DFT results

* C1 Ge2 Pb3 (P4̄m2): PBEsol volume 26.8 A^3/atom
* ordered Cd₀.₅Hg₀.₅Se (P3m1): r2SCAN ΔEf -0.49 eV per atom
* calcium lanthanum tantalum oxide (Ca₂LaTaO₆) (R3̄): SevenNet-l3i5 (machine-learned potential) (remark: without LO-TO splitting) ω_max(Γ) 726 1/cm
* Ba-Pb compound BaPb₂ (P3̄m1): PBEsol ΔEf -0.51 eV per atom
* O1 Sb2 Sr4 (I4mm): vdW-DF2 computed VBM–CBM gap 1.13 eV
* Mo3Zn (Pm-3n): r2SCAN volume 15.0 A^3/atom
* thallium cadmium chromium bromide (TlCdCrBr₆) (P312): sX-LDA largest atomic spin magnetic moment 3.408 Bohr magnetons
* zirconium niobium nitride (Zr₃NbN) (Pm3̄m): PBEsol bulk modulus B0 162 GPa
* Cr-Rh-Au compound CrRh₆Au (P4/mmm): MS-PBEl magnetic moment 0.13 Bohr magnetons per atom
* As2 Ba1 Ca2 O1 Sr1 (I4mm): SevenNet-l3i5 (machine-learned potential) bulk modulus B0 46 GPa
* calcium manganese tungsten oxide (CaMnWO₆) (P312): PBEsol elastic constant C44 45.22 GPa, largest atomic spin magnetic moment 2.692 Bohr magnetons, VRH Poisson's ratio 0.298, polycrystalline P-wave velocity 5.713 km/s, shear sound speed (polycrystalline) 3.064 km/s, Debye temperature from elastic wave velocities 442.5 K
* ordered Cd₀.₆Zn₀.₄Te (Cm): PBEsol harmonic mean of the directional hole effective masses 0.164 mₑ
* In2 S2 Sc1 Si1 (C2/c), under 2 GPa: PBEsol D(E) averaged from about 0.4 eV below to about 0.4 eV above EF 0.292 states/eV per atom
* La-Er-Ag compound La₂ErAg (I4/mmm): PBEsol density 7.882 g cm⁻³, average distance from each atom to its closest neighbor 3.236 Å, unit-cell parameter a 5.228 Å, c 17.05 Å, mean distance d_avg of the 4 nearest atoms from the Er site 3.094 Å
* Mo3V2 (P4/mmm): PBEsol D(E) averaged from about 0.2 eV below to about 0.2 eV above EF 0.638 states/eV per atom
* zinc-blende HgSe, sheared by +2.4% between the [110] and [001] axes: AM05 computed VBM–CBM gap 0.00 eV [experimental value: unstrained HgSe (F-43m): band gap 0.0 eV (zero-gap material)]
* copper zinc titanium telluride (Cu₂ZnTiTe₄) (Aem2): r2SCAN density 5.648 g cm⁻³, average distance from each atom to its closest neighbor 2.573 Å, unit-cell parameter a 8.520 Å, unit cell dimension b 8.500 Å, c 12.19 Å, mean distance d_avg of the 4 nearest atoms from the Ti site 2.659 Å
* lutetium niobium vanadium oxide (Lu₂NbVO₈) (I4̄m2): HSE06 density 6.361 g cm⁻³, average distance from each atom to its closest neighbor 1.848 Å, unit-cell parameter a 7.112 Å, c 6.418 Å, mean distance d_avg of the 8 nearest atoms from the Lu site 2.362 Å
* aluminum gold boride (AlAuB₄) (P6/mmm): HSE06 D(E) averaged from about 0.2 eV below to about 0.2 eV above EF 0.099 states/eV per atom
* hexagonal close-packed Ni, (101̄0)-plane biaxial strain: -3%: MACE-MPA-0 (machine-learned potential) volume 10.5 A^3/atom [experimental value: unstrained Ni (Fm-3m): volume 10.94 Å³/atom (diffraction)]
* hafnium platinum selenide (Hf₃PtSe₈) (P1), (001)-plane biaxial strain: -2%: HSE06+D3 volume 24.0 A^3/atom
* MgZnTe2O8 (P2), on the lattice of MgZnW2O8: HSE06@PBE computed minimum direct energy gap 3.060 eV
* magnesium mercury zinc telluride (MgHg₂ZnTe₄) (Pmm2), under uniaxial strain of -1% in the [001] direction: PBEsol harmonic mean of the directional hole effective masses 0.086 mₑ, strain energy 0.260 meV per atom, uniaxial tensile stress (negative in compression) -0.243 GPa
* Al5 As4 In1 P2 (P3m1), (0001)-plane biaxial strain: -0.5%: PBEsol+SOC harmonic mean of the directional hole effective masses 0.240 mₑ
* Ta-Mo-Ir-Co compound TaMoIr₂Co₄ (Cmmm), under uniaxial strain of -0.75% in the [001] direction: r2SCAN magnetic moment 0.29 Bohr magnetons per atom
* niobium selenide (Nb₂Se₃) (P2₁/m), sheared by +4.5% between the [001] and [010] axes: PET-OMAD-S (machine-learned potential) strain energy 4.595 meV per atom, shear stress 1.730 GPa
* Si (P4₂/mnm): LDA structural energy difference relative to the P43212 form 19.23 meV per atom
* V3Ni (Pm-3n), on the lattice of V3Ir: PBEsol (remark: doubtful) largest atomic spin magnetic moment 0.000 Bohr magnetons
* iron nickel platinum germanide (Fe₂NiPtGe₈) (Immm): HSE06 magnetic moment 0.18 Bohr magnetons per atom
* C₆H₄S₄ (P2₁/c): r²SCAN+D3(BJ) volume 13.6 A^3/atom [experimental value: volume 13.96 Å³/atom (150 K, diffraction)]
* Mo2 Se4 Te2 Zr1 (Cm): r²SCAN+rVV10 ΔEf -0.74 eV per atom
* Al2 Ge1 P4 Sn1 (Amm2), Amm2 chemical order, 0% hetero-pairs: HSE06 (remark: doubtful: it includes the strain energy of another functional's geometry) energy relative to the Fmm2 ordering 3.309 meV per atom